Calculated properties

Calculations on a neutral vacancy on the Al sublattice (V(Al)) in PtZn2Al in No. 194 (32-atom cell) with HISS yield a density of electronic states g(E) within roughly 0.4 eV on either side of the Fermi level of 0.216 states/eV per atom. With r2SCAN, we obtain for a Mg-for-Na substitution (Mg(Na)) in NaHF2 in No. 58 (1 in 8) a lattice parameter a of 4.660 Å, a lattice parameter b of 5.504 Å, a c-axis length of 3.413 Å, an average bond length at the dopant site (6 nearest neighbors) of 2.022 Å and a relative variation of the volume per atom of 2.026 %. Calculations on a Ni-for-Cu substitution (Ni(Cu)) in NaCuTiS3 in No. 62 (1 in 8) with r2SCAN yield a lattice parameter a of 12.91 Å, a lattice parameter b of 3.563 Å, a c-axis length of 9.573 Å, an average bond length at the dopant site (8 nearest neighbors) of 2.481 Å and a relative variation of the volume per atom of -0.198 %. Calculations on the (11-20) surface of CoAuSn4 in R-3m (13.4 Å film) with r2SCAN yield a density of electronic states g(E) within roughly 0.2 eV on either side of the Fermi level of 0.436 states/eV per atom. Calculations on a neutral interstitial B atom (B(i)) in Ba3Ti2InO9 in No. 164 (30-atom cell) with BLYP (remark: doubtful: the smearing may have much effect on the result) yield a spin polarization near the Fermi level of 13.70 %, a total spin magnetic moment of the cell of 0.930 μB and a largest single-site spin moment (m_max) of 0.537 μB. With HSE06, we obtain for the (110) surface of ZrPd4Zn5 in P4/mmm (8.7 Å film) (remark: doubtful: it includes the strain energy of another functional's geometry) a specific surface energy of 1.32 J m⁻². With PBEsol, we obtain for CaPd2Sn in No. 194 an E_f of -0.74 eV atom⁻¹. With MACE-MPA-0 (machine-learned potential), we obtain for neutral interstitial Sn (Sn(i)) in Zr3Nb2Sn3 in No. 193 (32-atom cell, from the pure elements) a defect formation enthalpy ΔH_f of 0.17 eV. Calculations on a Ge-for-In substitution (Ge(In)) (site 1 of 2) in Sc2In3AlN6 in No. 10 (1 in 6) with r2SCAN yield a substitution energy E_sub of 1.15 eV. Calculations on a B-for-C substitution (B(C)) (site 1 of 2) in Ti8C4N3O in No. 166 (1 in 8) with OFR2 yield a density of electronic states g(E) within roughly 0.4 eV on either side of the Fermi level of 0.334 states/eV per atom. Calculations on B13C2 in No. 166 with r2SCAN yield a density of electronic states g(E) within roughly 0.4 eV on either side of the Fermi level of 0.209 states/eV per atom. With r2SCAN, we obtain for Pd2NiGe4 in No. 12 a cell volume per atom of 16.4 Å³ per atom. With HSE06, we obtain for a Pb-for-In substitution (Pb(In)) (site 4 of 4) in ordered In0.8Al0.2As0.2Sb0.8 in No. 1 (1 in 12) (remark: doubtful: it includes the strain energy of another functional's geometry) a substitution energy E_sub of 1.14 eV. With LDA, we obtain for a Br-for-Se substitution (Br(Se)) (site 2 of 5) in ordered Ga0.875Al0.125Te0.375Se0.625 in No. 156 (1 in 15) a calculated HOMO-LUMO gap of 0.000 eV. With r²SCAN+rVV10+SOC, we obtain for TlBr in No. 194 a cell volume per atom of 35.2 Å³ per atom. In experiments on TlBr (Pm-3m), the volume is 31.52 Å³/atom (diffraction). Calculations on Pt substituting for Ge in ZnGeO3 in Pnma (1 in 8) with r²SCAN+rVV10+SOC yield a substitution energy E_sub of 3.78 eV.